| crystal | symmetry | functional | volume [Å3/atom] | measured |
|---|---|---|---|---|
| ZnO | F-43m | PBE | 12 | ZnO (P63mc): volume = 11.90 Å³/atom (293 K, diffraction) |